DFT results

Formula	Space group	System	observed	Method	Remark	Result
CuHg2AlTe4	I-42m	-	-	r²SCANh+SOC	-	calculated direct gap Eg,dir 0.791 eV
Ba3BeN2O	P4/mmm	-	-	rMGGAC	-	electron effective mass m* 0.53 m_0
TiNiAgAl	F-43m	under 8 GPa pressure	-	BEEF-vdW	-	lowest zone-centre optic mode frequency (negative when imaginary) 132.4 1/cm
AgCuZnSiTe3Se	P1	-	-	PET-OMat-S (machine-learned potential)	-	ΔHf -0.22 eV/atom
In3GaN4	I-42m	+1% biaxial strain in the (001) plane	-	TASK	-	calculated band gap 0.71 eV
RuAgBi2O6	R3	-	-	AM05	-	density of states within about 0.2 eV of the Fermi energy 0.560 states/eV per atom; spin polarization near the Fermi level -6.32 %; maximum spin magnetic moment on a single atom 0.163 μB
MoCr5	C2/m	-	-	PET-OMat-S (machine-learned potential)	-	lowest zone-centre optic mode frequency (negative when imaginary) 165.5 1/cm
KRb2BP2	I4/mmm	-	-	PBEsol	doubtful	average high-frequency dielectric constant 4.350; orientationally averaged refractive index in the long-wavelength limit 2.086
Ba2CdAl2O6	C2/m	-	-	r²SCAN+D3(BJ)-ATM	-	calculated direct gap Eg,dir 2.771 eV
TiCu2Ga	P4/mmm	-	-	RPA@r²SCAN	-	ΔE (vs. Fm-3m phase) 113.3 meV per atom
InAl2NSb2	Cm	in the unit cell of InGa2NSb2	-	HSE03	-	calculated band gap 0.00 eV
MnIn	P6/mmm	-	-	PBEsol	-	lowest zone-centre optic mode frequency (negative when imaginary) 33.05 1/cm
barium aluminum sulfide (BaAl2S4)	I422	-	-	HSE06	-	ΔHf -1.67 eV/atom
magnesium hafnate (MgHfO3)	R-3	-	-	RPA@r²SCAN	-	ΔHf -3.43 eV/atom
In2AlP2N	P3m1	-	-	PET-MAD-S 1.6 (machine-learned potential)	-	ΔHf -0.19 eV/atom
RbK2Cu3AsP	R3m	-	-	DD-RSH-CAM	-	calculated band gap 2.63 eV
GaAl5SbAs5	P3m1	-4.5% biaxial strain in the (0001) plane	-	GW (G0W0 from HSE06)	-	calculated band gap 0.81 eV
TaSn3S5TeSe2	Pm	-	-	r²SCAN+rVV10	-	density of states within about 0.4 eV of the Fermi energy 0.203 states/eV per atom; maximum zone-centre vibrational frequency of the computational cell 333.2 1/cm; alloy formation enthalpy from the Pm parent compounds TaSn3S5Se3 and TaSn3S5Te3 6.664 meV per atom
Mg2InNbO6	R3	in the unit cell of Mg2LaNbO6	-	HSE06	-	calculated direct gap Eg,dir 4.943 eV
Mg4ZnS5	R-3m	-	-	PBEsol	-	volume per atom 17.1 Å^3/atom
TiVCr4	F-43m	-	-	LDA	-	volume per atom 12.2 Å^3/atom
Ba4SrTe5	R-3m	uniaxial strain ε = +3.6% along [0001]	-	r2SCAN	-	volume per atom 43.3 Å^3/atom
LaCoAl5	P4/mmm	under 6 GPa pressure	-	N12-SX	-	calculated band gap 0.00 eV
Cs2MgSnCl6	Fm-3m	-	-	PBEsol	-	electron effective mass m* 0.44 m_0
K2ZnGeO4	I-4	-	-	SevenNet-l3i5 (machine-learned potential)	-	elastic stiffness constant C44 33.48 GPa; Poisson's ratio from the Hill-averaged bulk and shear moduli 0.321; longitudinal acoustic velocity (polycrystalline average) 4.919 km s⁻¹; S-wave velocity of the polycrystalline material 2.525 km s⁻¹; Debye temperature from elastic constants 334.6 K
boron nitride (BN)	F-43m	uniaxial strain ε = -0.5% along [111]	unstrained BN (cubic (fcc), F-43m): a = 3.615 Å; unstrained BN (cubic (β), F-43m): density = 3480 kg/m³	r2SCAN	-	a-axis length 3.608 Å; theoretical density 3.509 g/cm^3; average nearest-neighbour interatomic distance 1.557 Å; minimum first-shell distance around N 1.557 Å; maximum distance from N to its first-shell neighbors 1.564 Å; average strain perpendicular to the loading direction 0.038 %
hafnium(IV) silicate (HfSiO4)	I4_1/amd	ε_biax = +3% in the (001) plane	unstrained HfSiO4 (I41/amd): static permittivity = 9.71 (powder, LCR meter at 1 MHz)	r2SCAN	-	static dielectric constant ε0 12.4
InGaS2	C2/c	-	-	PET-OMat-S+D3(BJ) (machine-learned potential)	-	volume per atom 23.1 Å^3/atom
CoTiO3	R-3	-	highest zone-centre phonon = 695 cm⁻¹ (powder, Raman spectroscopy)	PET-OMat-S (machine-learned potential)	without LO-TO splitting	highest optical phonon frequency at Γ 669 1/cm
InBiS2	P2/c	-	-	PBEsol	-	average of the 6 shortest interatomic distances from the In site 2.597 Å
BaAuIn2Si	I4mm	-	-	WC	-	density of states within about 0.2 eV of the Fermi energy 0.373 states/eV per atom
NaCl-type sodium bromide	-	under 3 GPa pressure	NaBr (Fm-3m) at ambient pressure: volume = 26.64 Å³/atom (diffraction)	r2SCAN	-	volume per atom 23.5 Å^3/atom